Formula, Space group, Case, observed, Functional, Remark, Result
Ti2CrN3, C2/m, +4.5% shear strain between [010] and [001], -, DFT-r2SCAN, -, magnetic moment 0.25 μB/atom
WMoSSe3, P3m1, "+3% biaxial strain in the (0001) plane, other dimensions held", -, GFN1-xTB (tight binding), -, computed smallest direct gap 0.707 eV
In₂AsSb, "P4̄m2, tetragonal", -, -, PET-MAD-S 1.6 (machine-learned potential), -, formation energy -0.29 eV/atom
BaZnF₄, "Cmc2₁, orthorhombic", -, "a = 4.204, b = 14.573, c = 5.848 Å (290 K, diffraction, on the paper's own axes)", DFT-r2SCAN, -, lattice constant a 4.212 Å; lattice constant b 14.50 Å; lattice constant c 5.822 Å; density 5.206 g/cm³; mean distance to the nearest neighbour 2.107 Å; shortest distance from Ba to its first shell of neighbours 2.639 Å
TiBr₂, -, "free-standing 2D crystal, +2.4% uniaxial strain along the shortest lattice vector, other dimensions fixed", -, DFT-r2SCAN, -, electron affinity 4.32 eV
MgCd₃S₂Te₂, "P3m1, trigonal", -, -, DFT-PBE, doubtful: the gap is so narrow that the bands may be inverted, hole mass (harmonic mean over directions) 0.186 m_e
Hg₄GeS₆, "Cc, monoclinic", -, -, HSE06@PBE, -, computed band gap 1.11 eV
Hg₄SnSeTe₄, "R3m, rhombohedral", -, -, PET-OMAD-S (machine-learned potential), without LO-TO splitting, highest zone-center phonon 135 cm-1
Mo2CrN3, Cmc21, -, -, DFT-PBEsol, -, lattice constant a 2.784 Å; lattice constant b 14.52 Å; lattice constant c 5.462 Å; density 8.601 g/cm³; mean distance to the nearest neighbour 2.074 Å
SnGeSiN4, Cm, -1% biaxial strain in the (001) plane, -, PBE0@PBE, -, computed smallest direct gap 3.040 eV
WRu₂Al, "P4/mmm, tetragonal", -, -, SevenNet-l3i5 (machine-learned potential), doubtful: it relaxed to a cell whose proportions differ from the given one's by over 8%; without LO-TO splitting, highest zone-center phonon 256 cm-1
HgZnPI, "Pmm2, orthorhombic", -, -, DFT-PBEsol, -, lattice constant a 4.111 Å; lattice constant b 4.428 Å; lattice constant c 6.167 Å; density 6.270 g/cm³; mean distance to the nearest neighbour 2.464 Å; shortest distance from Zn to its first shell of neighbours 2.320 Å
TiCo2Al2, I4/mmm, -, -, DFT-PBE, -, volume 13.4 Å³/atom
In2SeS, P-6m2, -0.8% biaxial strain in the (0001) plane, -, PBE+D3, -, "hole mass (harmonic mean over directions) 0.186 m_e; energy relative to the unstrained cell 0.988 meV/atom; mean in-plane stress, positive in tension -0.640 GPa"
WSSe, "P6̄m2, hexagonal", -1.6% (0001) biaxial strain, -, GFN1-xTB (tight binding), -, volume 17.4 Å³/atom
WTiO₄, "C2/m, monoclinic", -, -, MACE-MPA-0 (machine-learned potential), -, lowest optical phonon at the zone centre (negative if imaginary) -133.3 cm⁻¹